First-principles data

compound  symmetry  system  method  remark  result  experiment
ordered Ge0.5Si0.5O2  C2221, No. 20  neutral O monovacancy (site 1 of 2), supercell of 24 atoms  AM05  -  calculated widest gap near the Fermi level 4.555 eV; calculated gap between filled and empty levels 4.555 eV  -
β-Si3N4  P63/m  -  HSE06@PBE  -  calculated widest gap near the Fermi level 5.795 eV; calculated gap between filled and empty levels 5.795 eV  Si3N4 (c (cubic), Fd-3m): band gap = 4.8 eV
AlBNP  R3m, No. 160  -  DFT-LDA  -  calculated widest gap near the Fermi level 0.695 eV; calculated gap between filled and empty levels 0.695 eV  -
ordered W0.5Mo0.5SeS  P-6m2, No. 187  neutral W-on-Se antisite, supercell of 24 atoms  HSE06 hybrid DFT  doubtful: the k-mesh, or the interpolation on it, may be too coarse  calculated widest gap near the Fermi level 0.702 eV; calculated gap between filled and empty levels 0.000 eV; net spin moment of the cell 0.500 μB; largest spin moment on one atom 0.605 μB  W0.5Mo0.5SeS (alloy, P63/mmc): optical gap = 1.74 eV (nanostructure, UV-Vis absorbance)
normal spinel magnesium orthotitanate  Fd-3m, No. 227  Cl replacing O, x_Cl = 3.12%  HSEsol  -  calculated widest gap near the Fermi level 3.566 eV; calculated gap between filled and empty levels 2.394 eV; net spin moment of the cell 1 μB; largest spin moment on one atom 0.614 μB  -
ordered Ga0.6Al0.4As  Cm, No. 8  -  MS2  -  calculated widest gap near the Fermi level 1.577 eV; calculated gap between filled and empty levels 1.577 eV  Ga0.6Al0.4As (alloy, F-43m): band gap = 1.92 eV (film, 296 K, band-edge photoluminescence peak energy, composition by AES)
hexagonal indium nitride  -  -  HSE03  -  calculated widest gap near the Fermi level 0.458 eV; calculated gap between filled and empty levels 0.458 eV  band gap = 0.7 eV (approximate)
ordered Sn0.25Si0.75O2  Cmmm, No. 65  -  PBE+D3  -  calculated widest gap near the Fermi level 3.570 eV; calculated gap between filled and empty levels 3.570 eV  -
Ba2ZrSnO6  P4/mmm, No. 123  neutral O monovacancy (next to 2 Sn), supercell of 30 atoms  HSE06@PBE  -  calculated widest gap near the Fermi level 1.402 eV; calculated gap between filled and empty levels 1.402 eV  undoped BaZr0.5Sn0.5O3 (alloy, Pm-3m): band gap = 4.2 eV (UV-vis diffuse reflectance at room temperature)
ordered CdS0.2Se0.8  Imm2, No. 44  -  DFT-LDA  -  calculated widest gap near the Fermi level 0.605 eV; calculated gap between filled and empty levels 0.605 eV  -
ordered In0.75Ga0.25Se0.75S0.25  P3m1, No. 156  -  HSE06@PBE  -  calculated widest gap near the Fermi level 1.045 eV; calculated gap between filled and empty levels 1.045 eV  -
KMgScN2  P-4m2  Sb substituting for Mg, 1 in 8  GGA-PBEsol  -  calculated widest gap near the Fermi level 1.279 eV; calculated gap between filled and empty levels 0.000 eV  -
ordered W0.5Mo0.5S0.5Te1.5  P3m1, No. 156  -  r²SCAN+rVV10  -  calculated widest gap near the Fermi level 0.533 eV; calculated gap between filled and empty levels 0.533 eV  -
ordered GaP0.5As0.5  Pmn21, No. 31  Si replacing P, 1 of 8 replaced  DFT-LDA  -  calculated widest gap near the Fermi level 0.788 eV; calculated gap between filled and empty levels 0.000 eV  undoped GaP0.5As0.5 (alloy, F-43m): band gap = 2.0 eV (300 K)
Cs2LiGaF6  P-3m1  -  PBE0  -  calculated widest gap near the Fermi level 9.573 eV; calculated gap between filled and empty levels 9.573 eV  -
RbO3Cl  R3m, No. 160  Sr replacing Rb, x_Sr = 25%  HSE06@PBE  -  calculated widest gap near the Fermi level 5.073 eV; calculated gap between filled and empty levels 0.581 eV; net spin moment of the cell 1 μB; largest spin moment on one atom 0.079 μB  -
Y9Sc2InN12  C2/m, No. 12  -  DFT-LDA  -  calculated widest gap near the Fermi level 0.417 eV; calculated gap between filled and empty levels 0.417 eV  -
tetragonal CsAuCl3 perovskite  -  neutral Cu interstitial, supercell of 30 atoms  GGA-PBEsol  doubtful  calculated widest gap near the Fermi level 1.234 eV  -
demicheleite-(Br) (bismuth sulfobromide)  -  neutral S-on-Br antisite, supercell of 24 atoms  PBE+D3(BJ)  -  calculated widest gap near the Fermi level 1.377 eV; calculated gap between filled and empty levels 0.288 eV  undoped BiSBr (Pnma): optical gap = 1.96 eV (optical absorption)
sinoite (disilicon dinitride oxide)  -  Ge replacing Si, 1 of 12 replaced  HSE06@PBE  -  calculated widest gap near the Fermi level 6.088 eV; calculated gap between filled and empty levels 6.088 eV  -
ordered Ge0.1Si0.9  Cm, No. 8  neutral Li interstitial, supercell of 30 atoms  GGA-PBE  -  calculated widest gap near the Fermi level 0.678 eV; calculated gap between filled and empty levels 0.000 eV  -
BiCuSeO  P4/nmm, No. 129  As replacing Se, 1 of 8 replaced  r2SCAN meta-GGA  -  calculated widest gap near the Fermi level 0.436 eV; calculated gap between filled and empty levels 0.000 eV  undoped BiCuSeO (ZrSiCuAs type, P4/nmm): band gap = 0.8 eV (indirect)
CdZn5O6  P3m1, No. 156  neutral O monovacancy (site 6 of 6), supercell of 36 atoms  HSE06+D3(BJ)-ATM  -  calculated widest gap near the Fermi level 0.953 eV; calculated gap between filled and empty levels 0.953 eV  -
ordered GaP0.4As0.6  Cm, No. 8  -  r2SCAN meta-GGA  -  calculated widest gap near the Fermi level 1.442 eV; calculated gap between filled and empty levels 1.442 eV  GaP0.4As0.6 (alloy, F-43m): band gap = 1.91 eV (300 K)